First-principles data

When SrCrMoO7 (Aem2) is calculated with r2SCAN meta-GGA, the average volume per atom is 16.9 Å^3/atom. When NbTa2N3 (P-6m2, hexagonal) is calculated with r2SCAN meta-GGA, the G-modulus is 248.6 GPa and the Young's modulus E is 604 GPa. We ran r2SCAN meta-GGA on GaPtU (P-62m, hexagonal) and found that its calculated density is 13.97 g/cm^3, its formation energy with respect to competing phases is -84 meV per atom, its E_coh per atom is 5.51 eV atom⁻¹ and its DOS at EF is 0.60 per eV per atom. When MnCoO3 (C2/m, monoclinic) is calculated with r2SCAN meta-GGA, the average volume per atom is 10.2 Å^3/atom. When rubidium hexaiodostannate (Rb2SnI6) (P21/c, monoclinic) is calculated with r2SCAN+rVV10, the magnetic moment per atom is 0.00 μB per atom. We ran r2SCAN meta-GGA on Sm2C3N6 (C2/m, monoclinic) and found that its heat of formation is -0.91 eV atom⁻¹. When RbAlSiO4 (P63) is calculated with r2SCAN meta-GGA, the average volume per atom is 15.1 Å^3/atom. We ran r2SCAN meta-GGA on KNi4Al2As2 (I4/mmm) and found that its heat of formation is -0.49 eV atom⁻¹. When Cu2SrAs4 (Fddd, orthorhombic) is calculated with r2SCAN meta-GGA, the heat of formation is -0.40 eV atom⁻¹. When 1T-tantalum carbosulfide is calculated with DFT (PBEsol), the e-ph-limited resistivity at 300 K, minimised over current direction is 30.94 μΩ·cm, the ρ_max/ρ_min over crystal directions is 16.77 and the resistivity of a square wire of width 8 nm at 300 K is 43.3 μΩ·cm. When Mo2FeMgO8 (C2/c, monoclinic) is calculated with r2SCAN+U, the average volume per atom is 11.0 Å^3/atom. We ran DFT (PBEsol) on BeNa2C4 (P42/nmc, tetragonal) and found that its heat of formation is 0.33 eV atom⁻¹. When AcYF6 (Pmn21, orthorhombic) is calculated with r2SCAN+rVV10, the calculated density is 6.57 g/cm^3 and the E_coh per atom is 6.22 eV atom⁻¹. When Fe2CrBr6 (P21/c) is calculated with r2SCAN+U+rVV10, the maximum altermagnetic splitting ΔE_max is 0.04 eV, the average altermagnetic spin splitting is 0.015 eV and the energy gain of the most stable altermagnetic configuration over the lowest non-altermagnetic one is 0.5 meV per magnetic atom. When Al4BaS7 (Fmm2, orthorhombic) is calculated with r2SCANh, the heat of formation is -1.56 eV atom⁻¹. When AlNaC (P63/mmc, hexagonal) is calculated with r2SCAN meta-GGA, the heat of formation is 0.12 eV atom⁻¹. As measured, Al2HgS4 (I-4) has a density of 4.11 g/cm³ (tetragonal, chalcopyrite type, X-ray density). When defect chalcopyrite Al2HgS4 is calculated with r2SCAN+rVV10, the calculated density is 4.07 g/cm^3, the formation energy with respect to competing phases is -17 meV per atom and the E_coh per atom is 3.92 eV atom⁻¹. We ran r2SCAN+rVV10 on PdCsPO4 (I4/mcm, tetragonal) and found that its magnetic moment per atom is 0.00 μB per atom. We ran G0W0 with the Bethe-Salpeter equation (from r2SCAN) on WCa2PN5 (Cc, monoclinic) and found that its lowest direct excitonic transition energy from G₀W₀ and the Bethe–Salpeter equation is 3.34 eV and its computed exciton binding energy included in the optical gap is 0.64 eV. When VAgRb2S4 (Fddd, orthorhombic) is calculated with r2SCAN+rVV10, the bulk modulus K is 21 GPa. When lead carbonate (PbCO3) (Cc, monoclinic) is calculated with r2SCAN meta-GGA, the magnetic moment per atom is 0.00 μB per atom. When USbO5 (Pmma) is calculated with DFT (PBE), the maximum on-site magnetic moment is 0.76 μ_B, the magnetisation μ0M is 0.00 T, the modulus of the electron spin polarization P(EF) is 0.0 % and the ferromagnetic stabilization energy relative to the lowest competing magnetic order is -2 meV per magnetic atom. Experiment gives YSb (Fm-3m) a formation enthalpy of -249.3 kJ/mol (powder, high-temperature direct synthesis calorimetry). We ran r2SCAN+rVV10 on yttrium antimonide (YSb) (P63/mmc, hexagonal) and found that its heat of formation is -1.32 eV atom⁻¹. We ran r2SCAN meta-GGA on Os3VTa2 (P63/mmc, hexagonal) and found that its average volume per atom is 15.5 Å^3/atom.